Simulation summary

trigonal As2Te3 (arsenic telluride) (P3_1, No. 144) / r²SCAN+rVV10 / B0: 20 GPa [experiment: As2Te3 (C2/m): bulk modulus = 24 GPa (powder, high-pressure X-ray diffraction)]